Computed values

Within r²SCAN, calcium tungsten oxide (CaW2O6) [Pmn2_1, orthorhombic] is found to have an enthalpy of formation of -2.55 eV/atom. gadolinium yttrium oxide (GdY7O12) [I2_12_12_1, orthorhombic] was studied in r²SCAN, where its enthalpy of formation equals -3.85 eV/atom. Within r²SCAN, the random-alloy phase of Ca₀.₃₆₉Ba₀.₆₃₁O [Fm3̄m, #225] is found to have an enthalpy of formation of -2.84 eV/atom. scandium hafnium nitride (Sc5Hf3N8) [R-3m, rhombohedral] was studied in r²SCAN, where its enthalpy of formation equals -2.15 eV/atom. Within r²SCAN, a random alloy of YNb0.35Ta0.65O4 [C2/c] is found to have an enthalpy of formation of -3.52 eV/atom. A random alloy of Ca0.875Sr0.125SnO3 [Pnma] was studied in r²SCAN, where its enthalpy of formation equals -2.49 eV/atom. A random alloy of Y0.754Ho0.246N [Fm-3m] was studied in r²SCAN, where its enthalpy of formation equals -1.98 eV/atom. Within r2SCAN+U, a random alloy of Ni0.75Mg0.25TiO3 [R-3] is found to have an enthalpy of formation of -2.67 eV/atom. PbGa2PaBr8 [P2/m] was studied in r2SCAN+rVV10, where its enthalpy of formation equals -1.09 eV/atom. Within r2SCAN+rVV10, BaSrCu3 intermetallic [P3m1, trigonal] is found to have an enthalpy of formation of -0.01 eV/atom. A random solid solution of (Al0.979Dy0.021)2O3 [R-3c, rhombohedral] was studied in r²SCAN, where its enthalpy of formation equals -3.30 eV/atom. A random alloy of CoGa0.5Zr0.5 [Pm-3m] was studied in r²SCAN, where its enthalpy of formation equals -0.26 eV/atom. A random solid solution of Ni0.667Ca0.333Nb2O6 [Pbcn, orthorhombic] was studied in r2SCAN+U, where its enthalpy of formation equals -2.83 eV/atom. bismuth sulfide (Bi5S7) [C2/m, monoclinic] was studied in r2SCAN+rVV10, where its enthalpy of formation equals -0.37 eV/atom. Within r²SCAN, a random alloy of Cd0.75Zn0.25GeP2 [I-42d] is found to have an enthalpy of formation of -0.19 eV/atom. titanium cobalt boride (Ti2Co6B) [Fm-3m, cubic] was studied in r²SCAN, where its enthalpy of formation equals -0.27 eV/atom. A random solid solution of LiNb0.625Ta0.375O3 [R3c, rhombohedral] was studied in r²SCAN, where its enthalpy of formation equals -2.85 eV/atom. gamma-TiAl [P4/mmm] was studied in r²SCAN, where its enthalpy of formation equals -0.45 eV/atom. In the lab, it shows a formation enthalpy of -72.7 kJ/mol. Within r²SCAN, a random alloy of Nb3Si1.5Ga0.5 [P4/mbm] is found to have an enthalpy of formation of -0.66 eV/atom. Within r2SCAN+rVV10, silver tin telluride (AgSn2Te4) [R-3m, rhombohedral] is found to have an enthalpy of formation of -0.20 eV/atom. A random solid solution of Sn0.485Zr0.515Se2 [P-3m1, trigonal] was studied in r2SCAN+rVV10, where its enthalpy of formation equals -0.98 eV/atom. Within r²SCAN, a random solid solution of Sc5Si1.5Sn1.5 [P6_3/mcm, hexagonal] is found to have an enthalpy of formation of -0.76 eV/atom. Within r²SCAN, a random solid solution of Co2Mn0.75Zr0.25Sn [Fm-3m, cubic] is found to have an enthalpy of formation of -0.17 eV/atom. Sr2NiScPO3 [P4/nmm] was studied in r²SCAN, where its enthalpy of formation equals -2.62 eV/atom.